Computed values

Crystal  Space group  Case  Theory  Remark  Result  expt.
rhombohedral Ge6SiC  R3m  [0001] axis strained uniaxially by -0.5%  hybrid DFT (HSE06)  -  computed band gap 0.00 eV  -
tetragonal CaMnAs  P4/nmm  -  r2SCAN+D3(BJ)  doubtful  B_0 64 GPa  -
rhombohedral Ta2BeNb3  R-3m  -  DFT (r2SCAN)  -  calculated density 10.64 g cm⁻³; mean nearest-neighbour distance 2.749 angstrom; lattice parameter along the a axis 5.213 angstrom; lattice constant c 12.93 angstrom; mean distance between the beryllium site and the 6 closest atoms 2.628 angstrom  -
monoclinic LaYTl2TeS3  Pm  -  PET-MAD-S 1.6 (machine-learned potential)  -  B_0 32 GPa  -
CdMnSe2  Pmm2  -  hybrid DFT (HSE06)  not the ground state  lowest optical phonon frequency at Γ (imaginary shown as negative) 32.69 cm^-1  -
tetragonal Cd2GeSiN4  I-4  -  evGW0@r2SCAN  -  computed band gap 2.60 eV  -
CoAgTe4  P2/m  -  BEEF-vdW  -  mean density of states in a window of roughly ±0.2 eV centred on E_F 0.580 states/eV per atom; G_H 16.26 GPa; VRH-averaged elastic modulus E 42.00 GPa; isotropic Poisson ratio (VRH) 0.292; longitudinal acoustic velocity (polycrystalline average) 2.800 km/s; v_t (polycrystal) 1.519 km/s  -
hexagonal ZrRu3Si2  P6/mmm  -  DFT (r2SCAN)  without LO-TO splitting  ω_max(Γ) 481 cm^-1  -
cubic KNa2Sb  Fm-3m  -  DFT (LDA)  -  G_H 16.18 GPa; VRH-averaged elastic modulus E 39.52 GPa; single-crystal elastic constant C11 38.10 GPa; single-crystal elastic constant C12 16.35 GPa; single-crystal elastic constant C44 21.13 GPa  -
orthorhombic TaNbMn  Imma  -  r2SCAN+rVV10  -  net magnetic moment μ 0.46 μB per atom  -
monoclinic TiRhCu  C2/c  ε_biax = +1.5% in the (010) plane  BLYP  -  mean density of states in a window of roughly ±0.2 eV centred on E_F 0.573 states/eV per atom; strain energy per atom 6.907 meV atom⁻¹; average in-plane stress (tensile positive) 4.006 GPa  -
monoclinic SnGeSeTe  P21/m  -  r2SCAN+rVV10  -  harmonic mean of the directional hole effective masses 0.361 m_0  -
HfNb5Pd2  Immm  -  OFR2  -  volume 17.2 A^3/atom  -
orthorhombic LaScO3 (lanthanum scandate)  Imma  -  DFT-PBEsol  -  volume 13.1 A^3/atom  LaScO3 (Pnma): volume 13.31 Å³/atom (diffraction)
tetragonal AlN (aluminum nitride)  P42/mnm  -  HSE06+BSE  -  n_BSE(589 nm) 2.145  AlN (P63mc): refractive index 2.15 (at 413.3 nm)
SnHf2SiO8  C2/m  -  PET-OMAD-S (machine-learned potential)  -  volume 11.1 A^3/atom  -
rhombohedral TaNbTi2C3  R3m  -  rev-vdW-DF2  doubtful: it includes the strain energy of another functional's geometry  formation energy per atom -0.75 eV atom⁻¹  -
orthorhombic IrAl7  Cmmm  -  DFT (r2SCAN)  -  mean density of states in a window of roughly ±0.2 eV centred on E_F 0.311 states/eV per atom  -
tetragonal YB2C2  I4/mcm  constrained to the CaB2C2 lattice  HLE17  -  computed band gap 0.00 eV  unstrained YB2C2 (P4/mbm): band gap 0 eV (a metal, no gap)
rhombohedral Cd2GaBiO6  R3  constrained to the Cd2AlBiO6 lattice  hybrid DFT (HSE06)  -  mean nearest-neighbour distance 2.022 angstrom; mean distance between the gallium site and the 6 closest atoms 1.979 angstrom  -
Na2HgSiS4  I-42m  -  PET-OMat-S (machine-learned potential)  -  volume 25.1 A^3/atom  -
ZnHgIn2F10  P-1  -  hybrid DFT (HSE06)  -  computed band gap 4.24 eV  -
Zn2STe  P3m1  -  DFT (r2SCAN)  -  lattice parameter along the a axis 4.074 angstrom; lattice constant c 19.98 angstrom; calculated density 5.038 g cm⁻³; mean nearest-neighbour distance 2.428 angstrom  -
cubic CuInGa4O8  F-43m  -  BEEF-vdW  -  net magnetic moment μ 0.01 μB per atom  -
ScNbRh4  F-43m  -  WC  -  mean density of states in a window of roughly ±0.2 eV centred on E_F 1.262 states/eV per atom  -
monoclinic Sn4SSe2Te  C2/m  -  DFT (r2SCAN)  -  formation energy per atom -0.35 eV atom⁻¹  -
Ir4GeSi  P4mm  -  PET-OMat-S (machine-learned potential)  -  volume 15.1 A^3/atom  -
monoclinic MgZnHfTiN4  P2/m  -  PET-OMat-S (machine-learned potential)  -  volume 10.7 A^3/atom  -
trigonal In2GaTe3  P-3m1  -  vdW-DF2  without LO-TO splitting  ω_max(Γ) 108 cm^-1  -
cubic BeO (beryllium oxide)  F-43m  under an applied pressure of 2 GPa  DFT (r2SCAN)  without LO-TO splitting  ω_max(Γ) 711 cm^-1  BeO (bromellite, P63mc) at ambient pressure: highest zone-centre phonon 1097 cm⁻¹ (Raman)
rhombohedral YInSSe  R3m  -  DFT-PBEsol  -  θ_D from the mean sound velocity 219.9 K  -
monoclinic Cs4Cu4Te3Se  Cm  [100] axis strained uniaxially by -1.5%  evGW@r2SCAN  -  computed minimum direct band gap 2.406 eV  -